Simulation summary

Within vdW-DF2, a neutral native oxygen interstitial (O_i) in delafossite AgGaO2 (R-3m) (28-atom cell) is found to have a theoretical largest gap near EF of 0.246 eV and a theoretical highest occupied to lowest unoccupied eigenvalue gap of 0.246 eV. In the lab, undoped AgGaO2 (3-layer polytype, R-3m) shows a band gap of 2.5 eV (powder, diffuse reflectance). An ultrathin sheet of monoclinic As2Te3 (C2/m) (4 layers) was studied in PET-OMAD-S+D3(BJ) (machine-learned potential), where its cleavage energy equals 0.9 J m-2. the (11-20) rhombohedral Be2Co4GaGe surface (R-3m) (7.7 Å film) was studied in PBEsol, where its average distance from each atom to its closest neighbor equals 2.312 Å, its extent of the slab's atomic coordinates along the surface normal equals 6.258 Å and its shortest interatomic distance equals 2.287 Å. orthorhombic InAl3As4 (Amm2) was studied in r2SCAN, where its a equals 4.086 Å, its unit-cell edge length b equals 8.178 Å, its unit-cell edge length c equals 11.57 Å, its mass per unit volume equals 4.257 g cm⁻³, its average distance from each atom to its closest neighbor equals 2.476 Å and its average bond length from Al to its 4 closest atoms equals 2.475 Å. The (100) surface of rutile VO2 (P42/mnm) (9.2 Å film) was studied in PBE, where its surface formation energy equals 0.5 J m-2. Within PET-OMAD-S (machine-learned potential), the (111) cubic Ru surface (Fm-3m) (15.4 Å film) is found to have a surface formation energy of 2.5 J m-2. orthorhombic BiOI (Pnma) was studied in r2SCAN, where its hole conductivity effective mass (directional harmonic mean) equals 0.795 mₑ and its ω_max(Γ) of the simulation cell equals 506.8 cm^-1. Within PBEsol, the (0001) trigonal CaMg2Sb2 surface (P-3m1) (14.9 Å film) is found to have a VBM depth below vacuum of 3.9 eV. monoclinic HfO2 was studied in PBEsol, where its theoretical lowest direct band-gap energy E_dir equals 4.039 eV. Experimentally, it has a smallest direct gap of 5.61 eV (monoclinic, powder, 300 K, diffuse reflectance). Within PBEsol, the (11-20) hexagonal NiCu surface (P-6m2) (6.2 Å film) is found to have a vacuum work function of 4.7 eV. Within PBEsol, the (100) surface of HfTiO4 (Pmn21) (3.9 Å film) (remark: doubtful: it includes the strain energy of another functional's geometry) is found to have a surface formation energy of 0.5 J m-2. CsRbS3 (Cmc21) was studied in PBEsol+D3, where its theoretical bandgap equals 1.3 eV. tetragonal As2S2Te (I4_1md) was studied in r2SCAN+D3(BJ), where its a equals 6.372 Å, its unit-cell edge length c equals 13.59 Å, its mass per unit volume equals 4.111 g cm⁻³, its average distance from each atom to its closest neighbor equals 2.356 Å and its average bond length from Te to its 2 closest atoms equals 2.723 Å. A neutral Si vacancy (site 1 of 2) in Si4C3Ge (P63mc) (32-atom cell, from the pure elements) was studied in PBEsol, where its formation enthalpy equals 4.0 eV. Within r2SCAN, the (111) surface of Mn (Fm-3m) (14.0 Å film) (remark: doubtful) is found to have a vacuum work function of 5.2 eV. In the lab, Mn (I-43m) shows a work function of 4.08 eV (photoelectric). Within PBEsol, the (001) monoclinic Cu3Al2 surface (C2/m) (12.7 Å film) is found to have a surface formation energy of 1.7 J m-2. Within LAK, a substitutional antimony impurity at the germanium site (Sb_Ge) in tetragonal Sn2GeSi (P-4m2) (25% Sb) is found to have a theoretical highest occupied to lowest unoccupied eigenvalue gap of 0.000 eV. A substitutional cadmium impurity at the thallium site (Cd_Tl) in tetragonal Tl2PdCl4 (P4/mmm) (1 in 8) was studied in PBE, where its unit-cell edge length c equals 4.291 Å, its mean dopant-site bond length (CN = 8) equals 2.974 Å and its per-atom volume change ΔV/V0 equals -2.731 %. A substitutional mercury impurity at the gallium site (Hg_Ga) in hexagonal InGaSe2 (P6_3mc) (under -1.5% of biaxial strain in the (0001) plane, 1 in 8) was studied in PBE+D3(BJ) (remark: doubtful: the moment doesn't fit the electron count, so bands are partly filled on this k-mesh), where its total spin magnetic moment of the cell equals 0.550 μB and its highest spin moment of any atom equals 0.021 μB. monoclinic GeBiSbTe4 (P2_1/m) was studied in GLLB-SC, where its hole conductivity effective mass (directional harmonic mean) equals 0.081 mₑ. An ultrathin sheet of rhombohedral PbBr2 (R-3m) (1 layer) was studied in LDA, where its VBM depth below vacuum equals 7.3 eV. A substitutional hafnium impurity at the bismuth site (Hf_Bi) in rhombohedral BiRuO3 (R3c) (1 in 6) was studied in RPBE (remark: doubtful), where its DOS within ~0.4 eV of EF equals 0.559 states/eV per atom. beta-quartz GeO2 was studied in PBE, where its ω_max(Γ) of the simulation cell equals 974.3 cm^-1. Within r2SCAN+rVV10, a substitutional arsenic impurity at the tellurium site (As_Te) in cubic CdHg3Te4 (P-43m) (12.5% As) (remark: doubtful) is found to have a total spin magnetic moment of the cell of 0.333 μB and a highest spin moment of any atom of 0.032 μB. A (11-20) film of GaAlN2 (about 8 Å thick, with Sc for the outermost Al) was studied in PBEsol, where its VBM depth below vacuum equals 4.5 eV. Within PET-MAD-S 1.6 (machine-learned potential), NbN (I41md) is found to have a cell volume per atom of 11 Å^3/atom. When NbN (Fm-3m) is measured, the volume is 10.47 Å³/atom (diffraction). Within revPBE, the (010) orthorhombic Na3PN2O6 surface (Imm2) (10.5 Å film) is found to have a theoretical bandgap of 2.4 eV. the (100) tetragonal ZrO2 surface (P4_2/nmc) (9.1 Å film) was studied in HSE06, where its theoretical bandgap equals 4.3 eV. Measurements on bulk ZrO2 (tetragonal, P42/nmc) find a band gap of 5.8 eV. Within HSEsol, the (100) tetragonal Na4MgTe2Cl2 surface (I4/mmm) (11.8 Å film) is found to have a theoretical bandgap of 2.1 eV. the (001) cristobalite SiO2 surface (P4_12_12) (10.3 Å film) was studied in PBE, where its VBM depth below vacuum equals 7.9 eV. Experiment gives SiO2 (amorphous) an ionisation energy of 9.4 eV. A sheet of rhombohedral Bi2Se3 (R-3m) (3 layers) was studied in HSE03, where its theoretical lowest direct band-gap energy E_dir equals 0.679 eV. As measured, Bi2Se3 (tetradymite-type, 6 quintuple layers, R-3m) has an optical gap of 0.5 eV (few layers, film, 6 layers, optical absorption). Within LDA, the (111) bcc Fe surface (4.9 Å film) (remark: doubtful: it includes the strain energy of another functional's geometry) is found to have a surface formation energy of 3.6 J m-2. When Fe (δ, Im-3m) is measured, the mean surface energy is 2.08 J/m² (polycrystal).